Within r2SCAN meta-GGA, ZnCu in P4mm (on the lattice of MgCu) is found to have a theoretical energy band gap of 0.00 eV. In the lab, unstrained ZnCu (Pm-3m) shows a band gap of 0 eV (metallic, no gap).
Within PET-MAD-S 1.6 (machine-learned potential), a two-dimensional crystal of BiSbSeTe2 (both in-plane lattice constants changed by +4%) is found to have an elastic strain energy of 20.05 meV atom⁻¹ and a mean normal membrane stress (tension positive) of 2.348 N/m.
Within HSE06 hybrid DFT, cubic strontium titanate in Pm-3m (ε_[001] = -1%, uniaxial) is found to have a theoretical energy band gap of 3.27 eV. As measured, unstrained SrTiO3 (perovskite, Pm-3m) has a band gap of 3.25 eV (ellipsometry).
MoSTe in R3m was studied in PBE+D3(BJ), where its ρ equals 7.059 g/cc, its ⟨dNN⟩ equals 2.513 Å, its cell length a equals 3.320 Å, its c-axis lattice parameter equals 18.90 Å and its average distance from the Mo site to its 6 nearest neighbors equals 2.562 Å.
Within DFT (PBE), Ga3InCu4O8 in P-3m1 (remark: doubtful) is found to have a direction-averaged hole mass mh (harmonic mean) of 3.362 m0.
SnO (tin monoxide) in Cmce was studied in r2SCAN meta-GGA, where its CBM effective mass equals 0.31 m0.
Within r2SCAN+D3(BJ), CsCu3S2 in P-3m1 is found to have a CBM effective mass of 0.47 m0.
Within PET-MAD-S 1.6 (machine-learned potential), In4AlSb5 in R3m is found to have an isotropic shear modulus μ (Hill approximation) of 22.35 GPa, an E_Hill of 57.51 GPa, a single-crystal elastic constant C11 of 78.98 GPa, a single-crystal elastic constant C12 of 29.66 GPa, a single-crystal elastic constant C13 of 25.28 GPa and a single-crystal elastic constant C33 of 85.20 GPa.
Within PBE+U, GdNd3Fe3Si8 in Pmm2 is found to have a formation energy of -0.57 eV atom⁻¹.
Within r2SCAN meta-GGA, Mo2VWTe8 in P3m1 is found to have a magnetic moment per atom of 0.08 Bohr magnetons per atom.
Within r2SCAN meta-GGA, Mo3Nb3C4 in P4mm (under 7.5 GPa) is found to have a relative change in volume ΔV/V0 of -2.578 %.
BP in Fm-3m was studied in DFT (PBE), where its electronic DOS in a window of about ±0.2 eV centered on the Fermi energy equals 0.374 states/eV per atom and its average band velocity magnitude at EF equals 10.92 10⁵ m/s.